Simulation summary

r²SCANh predicts that ordered PbHf0.5Ti0.5O3 (#225) has a calculated band gap of 3.6 eV.
HSE06@PBE gives SrC2N2Se2 (#15) (under uniaxial strain of -3.6% in the [001] direction) a calculated band gap of 4.2 eV.
Experimentally, TiO2 (C2/m) has a band gap of 3.0 eV (TiO2 (B), n-type). GFN1-xTB (tight binding) predicts that bronze-phase TiO2 has a calculated band gap of 2.1 eV.
SCAN predicts that AgCuAl3 (#8) (under uniaxial strain of +0.8% in the [100] direction) has a calculated band gap of 0.0 eV.
HSE06@PBE predicts that Zr3Se2S4 (#2) ((001) plane strained biaxially by +0.5%) has a calculated band gap of 1.6 eV.
In experiments on SnO2 (P42/mnm), the band gap is 3.6 eV (n-type). WC predicts that rutile SnO2 (P42/mnm) (+1.2% biaxial strain in the (110) plane) has a calculated band gap of 0.3 eV.
DFT (PBEsol) predicts that LaFeSi (#109) has a calculated band gap of 0.0 eV.
r2SCAN meta-GGA predicts that Hf3Ti2CrN6 (#6) has a calculated band gap of 0.0 eV.
Measurements on unstrained Se (hexagonal selenium, P3121) find a band gap of 1.8 eV (quoted experimental value). r²SCAN+D3(BJ) predicts that gray selenium (Se) ((0001) plane strained biaxially by -1.6%) has a calculated band gap of 0.5 eV.
LDA (VWN) gives MnP-type NiGe a calculated band gap of 0.0 eV.
r²SCAN+rVV10 predicts that ScNbPTe2 (#160) has a calculated band gap of 0.0 eV.
rev-vdW-DF2 gives SiH (P-3m1) a calculated band gap of 2.0 eV.
PBE+D3(BJ) predicts that GeSiCSn (#160) has a calculated band gap of 0.0 eV.
HSE06@PBE predicts that ordered In0.25Ga0.25Al0.5P (#8) has a calculated band gap of 2.1 eV.
rev-vdW-DF2 predicts that SnPbSTe (R3m) (at 3 GPa) (remark: doubtful: the gap is so narrow that the bands may be crossed or inverted) has a calculated band gap of 0.1 eV.
HSE06@PBE predicts that MgCd2Zn3O6 (#8) (at 15 GPa) has a calculated band gap of 2.3 eV.